DFT results

| Formula | Symmetry | System | lab value | Theory | Remark | Result |
|---|---|---|---|---|---|---|
| Ba<sub>4</sub>Mg<sub>5</sub>La | P4/mmm | - | - | mTASK | - | density of states within about 0.4 eV of the Fermi level 0.776 states/eV per atom |
| TiTaMoRu | F-43m | substitutional Bi on the Ta site, 1 in 8 | - | r2SCAN+D3(BJ)-ATM | - | density of states within about 0.4 eV of the Fermi level 0.714 states/eV per atom |
| Pd<sub>9</sub>Au<sub>2</sub>Ag | P4/mmm | - | - | DFT (r2SCAN) | - | density of states within about 0.4 eV of the Fermi level 1.146 states/eV per atom |
| TiVCrMn | P4mm | - | - | hybrid DFT (HSE06) | - | density of states within about 0.4 eV of the Fermi level 0.820 states/eV per atom |
| cubic CrN | - | - | ordered moment 2.4 μB (for Cr, in the orthorhombic phase below the Néel point, by neutron diffraction) | DFT (PBEsol) | not the ground state | density of states within about 0.4 eV of the Fermi level 1.009 states/eV per atom; spin polarisation near the Fermi level 48.97 %; largest spin moment on one atom 1.781 μB |
| Fe11AgGe4 | P-43m | - | - | hybrid DFT (HSE06) | - | density of states within about 0.4 eV of the Fermi level 0.324 states/eV per atom; spin polarisation near the Fermi level -35.12 %; largest spin moment on one atom 2.992 μB |
| rock-salt UAs | - | substitutional La on the U site, 1 in 16 | - | DFT (r2SCAN) | - | density of states within about 0.4 eV of the Fermi level 1.216 states/eV per atom; spin polarisation near the Fermi level 76.85 %; net spin moment of the cell 41.74 μB; largest spin moment on one atom 2.487 μB |
| Ta<sub>6</sub>OsRu | C2/m | - | - | optPBE-vdW | - | density of states within about 0.4 eV of the Fermi level 0.583 states/eV per atom |